At the DFT-PBEsol level, zirconium titanate (ZrTiO₄) in #65 (under biaxial strain of +1.6% in the (100) plane, other dimensions fixed) shows an avg. NN distance rNN of 2.002 angstrom, a shortest Ti nearest-neighbour distance of 1.963 angstrom and a longest Ti–neighbour distance in the first coordination sphere of 2.022 angstrom.
At the DFT-PBE level, In₂GaAlAs₄ in #25 shows a ΔEf of -0.31 eV/atom.
According to DFT-r2SCAN, rock-salt ZrN in Fm-3m (+3% biaxial strain in the (001) plane) has a cell volume per atom of 12.6 Å³/atom. When unstrained ZrN (Fm-3m) is measured, the volume is 11.99 Å³/atom (diffraction).
According to GFN1-xTB (tight binding), an atomically thin sheet of tungsten sulfoselenide (WSeS) has an average in-plane Young's modulus Y2D of 110.5 N/m.
At the HSE06@PBE level, Al₆P₅As in #115 (with the lattice vectors of Ga₆P₅As) shows a computed minimum direct band gap of 2.173 eV.
At the DFT-PBEsol level, delta-titanium hydride in #225 (-2.4% axial strain in the [111] direction) shows a lowest q = 0 optical phonon frequency ν_opt (minus sign if imaginary) of 1124 cm^-1.
According to TPSS, HfZr₂O₆ in #139 (P = 3 GPa) has a computed minimum direct band gap of 3.833 eV.
According to DFT-PBE, LiGaOTe in #156 has a ΔEf of -0.78 eV/atom.